Computed values

Li4TiS4 (space group Fmm2) (no spin) was studied in r2SCAN+rVV10, where its mass density equals 1.96 g/cm3 and its cohesive energy E<sub>c</sub> equals 4.11 eV/atom.
LuOCl (space group #166) was studied in HSE06+D3, where its calculated smallest direct gap equals 6.33 eV, its mass density equals 7.04 g/cm3 and its E<sub>hull</sub> (compound itself excluded from the hull) equals -101 meV/atom.
Cs<sub>2</sub>NiPdF<sub>6</sub> (space group #139) was studied in r2SCAN+U, where its highest magnetic moment on any atom equals 1.70 Bohr magnetons, its spontaneous magnetization equals 0.00 T and its energy of the lowest non-ferromagnetic order relative to the ferromagnetic state equals -6 meV per magnetic atom.
Within GGA-PBE, Mn<sub>3</sub>Co<sub>4</sub>Sn (space group #123) is found to have a net magnetization of 1.63 μ_B/atom.
LiWBr<sub>5</sub> (space group #12) was studied in r2SCAN+rVV10, where its mass density equals 5.41 g/cm3, its E<sub>hull</sub> (compound itself excluded from the hull) equals 38 meV/atom and its cohesive energy E<sub>c</sub> equals 3.34 eV/atom.
S<sub>2</sub>Br<sub>2</sub> (space group #41) was studied in rev-vdW-DF2, where its mass density equals 2.75 g/cm3 and its E<sub>hull</sub> (compound itself excluded from the hull) equals 49 meV/atom.
Mn2VO5 (space group C2/c) was studied in r2SCAN+U, where its mean atomic volume equals 12.3 Å³/atom.
Within GGA-PBE, ReBeB (space group #62) is found to have a mean atomic volume of 9.2 Å³/atom.
CaMn<sub>2</sub>Cu<sub>3</sub>P<sub>3</sub> (space group #38) was studied in r²SCAN, where its net magnetization equals 0.00 μ_B/atom.
La<sub>3</sub>Sn<sub>7</sub> (space group #65) was studied in GGA-PBE, where its mean atomic volume equals 28.8 Å³/atom. In experiments on it, the volume is 28.15 Å³/atom (293 K, diffraction).
Within GGA-PBEsol, Sr<sub>2</sub>CoO<sub>4</sub> (space group #139) is found to have a mean atomic volume of 12.4 Å³/atom.
Ti3VC4 (space group Pm-3m) was studied in r²SCAN, where its net magnetization equals 0.00 μ_B/atom.
Within r²SCAN, SrAl<sub>2</sub>O<sub>4</sub> (space group #4) is found to have a mass density of 3.56 g/cm3, an E<sub>hull</sub> (compound itself excluded from the hull) of -7 meV/atom and a cohesive energy E<sub>c</sub> of 6.23 eV/atom.
NaH<sub>4</sub>BO<sub>4</sub> (space group #9) was studied in HSE, where its calculated electronic band gap equals 6.88 eV.
Sr(OH)<sub>2</sub>·H<sub>2</sub>O (space group #7) was studied in r2SCAN+rVV10, harmonic, where its frequency of the lowest-lying optic mode at the Brillouin-zone centre (r²SCAN, imaginary taken as negative) equals 50 cm^-1, its largest vibrational wavenumber at the Brillouin-zone centre (r2SCAN, LO shift omitted) equals 3741 cm^-1, its ω<sub>min</sub> at cell-doubling q-points (r2SCAN, negative if imaginary) equals 35 cm^-1, its frequency of the leading phonon instability in r²SCAN (negative, 0 if no mode is unstable) equals 0 cm^-1, its ω<sub>max</sub> (r2SCAN) equals 3748 cm^-1 and its average phonon frequency (r2SCAN) equals 968 cm^-1.
Within r²SCAN, LaPtAuSi<sub>2</sub> (space group #107) is found to have a mean atomic volume of 19.4 Å³/atom.
Be<sub>3</sub>Sb<sub>2</sub> (space group #206) was studied in r²SCAN, where its ΔH<sub>f</sub> equals 0.26 eV/atom.
MgZr<sub>3</sub>Te<sub>6</sub> (space group #148) was studied in r²SCAN, where its shear modulus equals 27.2 GPa and its E equals 66 GPa.
PdTaNbS<sub>6</sub> (space group #8) was studied in rev-vdW-DF2, where its mean atomic volume equals 18.4 Å³/atom.
Within r2SCAN+rVV10, CsCaCl<sub>3</sub> (space group #194) is found to have a mass density of 2.96 g/cm3, an E<sub>hull</sub> (compound itself excluded from the hull) of 13 meV/atom and a cohesive energy E<sub>c</sub> of 4.06 eV/atom. Experiment gives CsCaCl3 (Pm-3m) a density of 2.9 g/cm³.
orthorhombic YFeO<sub>3</sub> (space group #62) was studied in GGA-PBE, where its ΔH<sub>f</sub> equals -2.42 eV/atom.
Within r²SCAN, Y<sub>3</sub>Pd<sub>2</sub>Zn<sub>2</sub>Si<sub>4</sub> (space group #12) is found to have a net magnetization of 0.00 μ_B/atom.
Within r²SCAN, CaCu<sub>3</sub>Rh<sub>4</sub>O<sub>12</sub> (space group #204) is found to have a highest magnetic moment on any atom of 0.16 Bohr magnetons, a spontaneous magnetization of 0.06 T and a magnitude of the spin polarization at the Fermi level of 98 %.
NdIrSi3 (space group I4mm) was studied in GGA-PBE, where its ΔH<sub>f</sub> equals -0.81 eV/atom.
Li<sub>4</sub>NbS<sub>2</sub>Cl<sub>3</sub> (space group #166) was studied in r2SCAN+rVV10, where its mass density equals 3.07 g/cm3, its E<sub>hull</sub> (compound itself excluded from the hull) equals 17 meV/atom and its cohesive energy E<sub>c</sub> equals 4.20 eV/atom.
Within r²SCAN, Rb<sub>2</sub>O<sub>2</sub> (space group #71) is found to have a ΔH<sub>f</sub> of -1.12 eV/atom. As measured, it has a formation enthalpy of -472 kJ/mol (298 K).
Within r2SCAN+rVV10, Cr2V3I12 (space group C2/m) is found to have a net magnetization of 0.88 μ_B/atom.
CuNiF<sub>6</sub> (space group #155) was studied in r2SCAN+U, where its mass density equals 4.49 g/cm3 and its E<sub>hull</sub> (compound itself excluded from the hull) equals 22 meV/atom.
NiRuF<sub>7</sub> (space group #74) was studied in r2SCAN+U, where its mass density equals 3.76 g/cm3 and its E<sub>hull</sub> (compound itself excluded from the hull) equals 2 meV/atom.
CaSO<sub>4</sub> (space group #121) was studied in GGA-PBE, where its mean atomic volume equals 13.1 Å³/atom. Measurements on CaSO4 (Cmcm) find a volume of 12.72 Å³/atom (diffraction).
BaAl2TiO6 (space group P1) was studied in r2SCAN+U, where its mean atomic volume equals 14.2 Å³/atom.
Within HSE, Rb<sub>2</sub>PtBr<sub>6</sub> (space group #186) is found to have a calculated electronic band gap of 2.48 eV.